We ran PBEsol on ordered Hf0.5Zr0.5O2 (I41/a) and found that its computed energy gap is 4.24 eV.

In the lab, bulk ScNiSb (F-43m) shows a band gap of 0.38 eV (Arrhenius fit of resistivity). When half-Heusler ScNiSb (110) (F-43m) (t_film = 6.4 Å) is calculated with LDA, the computed energy gap is 0.00 eV.

When a sheet of HfZrS4 (C2/m) (1 layer) is calculated with PBE+D3(BJ), the computed energy gap is 1.10 eV.

In experiments on bulk BiTeI (trigonal polar layered, P3m1), the band gap is 0.36 eV (optical spectroscopy). We ran PBE+D3(BJ) on a 2D slab of BiTeI (P3m1) (1L) and found that its computed energy gap is 1.61 eV.

We ran r2SCAN on NbAlN2 (11-20) (P-3m1) (t_film = 7.2 Å) and found that its computed energy gap is 0.00 eV.

We ran BLYP on Sn3SiO8 (P2/m) and found that its computed energy gap is 1.59 eV.

When Ag2As2S3Te2Se (Cm) is calculated with r2SCAN, the computed energy gap is 0.00 eV.

When Cs3KP2O6F2 (Pmn21) is calculated with HSE06@PBE, the computed energy gap is 6.46 eV.

When Sr4Hf2ZrTiO12 (P4/m) is calculated with PBEsol, the computed energy gap is 2.78 eV.

When Li2VAlO4 (100) (Pmmn) (t_film = 8.1 Å) is calculated with PBEsol, the computed energy gap is 0.17 eV.

When Cu3Au-type MnZn3 is calculated with PBE (remark: not the ground state), the computed energy gap is 0.00 eV.

We ran SCAN on ZnVF5 (C2/c) and found that its computed energy gap is 1.58 eV.

We ran HSE06@PBE on ordered RbBr0.5I0.5 (110) (P4/mmm) (t_film = 14.2 Å) and found that its computed energy gap is 5.02 eV.

Experiment gives bulk KI (rocksalt, Fm-3m) a band gap of 6.3 eV (80 K, direct, Γ15(3/2)-Γ1 interband threshold, optical absorption). When the (001) surface of KI (Fm-3m) (18.0 Å film) is calculated with LAK, the computed energy gap is 4.39 eV.

In experiments on bulk Li (phase not stated), the band gap is 0 eV (a metal, no gap). When the (110) surface of Li (Fm-3m) (9.2 Å film) is calculated with PBE, the computed energy gap is 0.00 eV.

When bulk AuSn (B8_1, P63/mmc) is measured, the band gap is 0 eV (a metal, no gap). We ran LDA (VWN) on δ-AuSn (11-20) (P63/mmc) (t_film = 8.6 Å) and found that its computed energy gap is 0.00 eV.